DFT results

B2 cesium bromide | GW (G0W0 from LDA) | theoretical minimum direct energy gap: 6.699 eV; vs observed: band gap = 7.3 eV (CsCl type, mostly low-temperature values)
Zr$_3$Si$_3$N$_8$ (P$\bar{6}$) | DFT-PBEsol (remark: doubtful) | hole effective mass (harmonic mean over directions): 3.347 m₀
beta-silver selenide | DFT-PBEsol | cell volume per atom: 19.1 A^3/atom; vs observed: volume = 19.86 Å³/atom (290 K, diffraction)
MgZn$_3$O$_4$ (Cm), under biaxial strain of -4.5% in the (100) plane | rigid-ion Morse (force field) | E$_{strained}$ − E$_{unstrained}$: 30.44 meV/atom | half-trace of the in-plane stress tensor (compression negative): -9.878 GPa
Sc$_2$InGaS$_6$ (P$\bar{3}$m1) | MACE-MPA-0+D3(BJ) (machine-learned potential) | lowest ω$_{opt}$(Γ) (< 0 if imaginary): 21.96 cm^-1
Pb2ZrNbO6 (I4mm) | MACE-MPA-0 (machine-learned potential) | elastic modulus C$_{44}$: 16.10 GPa | Hill-averaged Poisson ratio: 0.378 | longitudinal wave velocity of the polycrystalline aggregate: 4.267 km s⁻¹ | transverse wave speed c$_T$ in a polycrystalline solid: 1.891 km s⁻¹ | Debye temperature derived from elastic moduli: 258.9 K
cubic lead titanate (Pm$\bar{3}$m) | DFT-PBE | hole effective mass (harmonic mean over directions): 0.450 m₀
GeInSb$_3$S$_7$ (P3m1) | B3LYP | theoretical band gap: 1.47 eV
Nb4MnC2S4 (P2/m), +3% strain along [100], no Poisson relaxation | MACE-MPA-0 (machine-learned potential) | E$_{strained}$ − E$_{unstrained}$: 8.553 meV/atom | uniaxial stress (tension positive): 5.879 GPa
lanthanum hexaboride (LaB$_6$) (Pm$\bar{3}$m) | DFT (r2SCAN) | density of electronic states g(E) within roughly 0.2 eV on either side of the Fermi level: 0.127 states/eV per atom | arithmetic mean of the Voigt and Reuss shear moduli: 142.7 GPa | Hill-averaged Young's modulus: 338.9 GPa | elastic modulus C$_{11}$: 496.4 GPa | elastic modulus C$_{12}$: 22.96 GPa | elastic modulus C$_{44}$: 100.4 GPa; vs observed: Young's modulus = 393 GPa, C11 = 474 GPa (single crystal, 200 K, ultrasonic), C12 = 18 GPa (single crystal, 200 K, ultrasonic), C44 = 84 GPa (single crystal, 200 K, ultrasonic)
NbSe2, sheet, +0.5% uniaxial strain in its plane, at right angles to a shortest lattice vector | DFT-PBE | average nearest-neighbor distance: 2.615 angstrom | z$_{max}$ − z$_{min}$ of the atomic positions: 3.354 angstrom | shortest Se–neighbor distance in the first coordination shell: 2.615 angstrom | maximum first-shell Se–neighbour separation r$_{max}$: 2.619 angstrom | in-plane lateral strain: -0.169 %
HfZr$_3$Se$_8$ (Pmmm) | SevenNet-l3i5 (machine-learned potential) | cell volume per atom: 23.6 A^3/atom
InGaBAs$_3$ (P3m1) | DFT-PBE (remark: without LO-TO splitting) | ω$_{max}$(Γ): 598 cm^-1
Pd$_5$Al$_3$ (Pbam), under biaxial strain of +1.5% in the (010) plane | DFT-PBEsol | density of electronic states g(E) within roughly 0.4 eV on either side of the Fermi level: 0.331 states/eV per atom | E$_{strained}$ − E$_{unstrained}$: 5.352 meV/atom | half-trace of the in-plane stress tensor (compression negative): 3.807 GPa
wurtzite gallium arsenide | DFT-PBEsol | cell parameter a: 3.994 angstrom | lattice parameter c: 6.582 angstrom | crystal density: 5.283 g cm⁻³ | average nearest-neighbor distance: 2.451 angstrom; vs observed: a = 3.989, c = 6.564 Å (powder); GaAs (F-43m): density = 5.34 g/cm³ (single crystal)
Ge$_2$SnN$_4$ (Pm) | DFT-PBE (remark: doubtful: it includes the strain energy of another functional's geometry) | formation enthalpy: 0.19 eV atom⁻¹
A15 V$_3$Ge (Pm$\bar{3}$n), uniaxial strain ε = +1% along [111] | DFT-PBEsol | density of electronic states g(E) within roughly 0.2 eV on either side of the Fermi level: 1.525 states/eV per atom | E$_{strained}$ − E$_{unstrained}$: 0.545 meV/atom | uniaxial stress (tension positive): 1.471 GPa
CrSi (P63/mmc) | AM05 | density of electronic states g(E) within roughly 0.2 eV on either side of the Fermi level: 0.879 states/eV per atom | average Fermi velocity: 2.103 10⁵ m/s | spin polarization around the Fermi energy: 25.09 % | maximum site-projected spin moment: 1.682 μB | energy relative to the P213 phase: 934.5 meV/atom
fcc nickel | PBE+rVV10L | elastic modulus C$_{12}$: 165.9 GPa | elastic modulus C$_{44}$: 135.0 GPa | maximum site-projected spin moment: 0.623 μB | Hill-averaged Poisson ratio: 0.296 | longitudinal wave velocity of the polycrystalline aggregate: 6.083 km s⁻¹ | transverse wave speed c$_T$ in a polycrystalline solid: 3.277 km s⁻¹; vs observed: C12 = 151 GPa, C44 = 125 GPa (fcc), ordered moment = 0.62 μB (for Ni, neutron scattering), Poisson's ratio = 0.31 (polycrystal, 295 K), longitudinal speed of sound = 5.48 km/s (polycrystal, unmagnetized), transverse speed of sound = 3 km/s (polycrystal, 295 K)
NaNbO3 (R3m) | DFT-PBE | theoretical band gap: 2.43 eV; vs observed: NaNbO3 (Pbcm): band gap = 3.26 eV
L12 MnPt$_3$ (Pm$\bar{3}$m), at 6 GPa | SevenNet-l3i5 (machine-learned potential) (remark: without LO-TO splitting) | ω$_{max}$(Γ): 210 cm^-1
Ta$_2$CS (R$\bar{3}$m), under biaxial strain of -1.2% in the (10$\bar{1}$0) plane | DFT (r2SCAN) | cell volume per atom: 13.6 A^3/atom
WMo4C5 (Amm2), +1.6% biaxial strain in the (001) plane | DFT-PBEsol | maximum first-shell W–neighbour separation r$_{max}$: 2.201 angstrom | out-of-plane strain normal to (001): -0.943 %
A15 V3Ga (Pm-3n), +1% biaxial strain in the (001) plane | PET-OMat-S (machine-learned potential) | cell volume per atom: 13.8 A^3/atom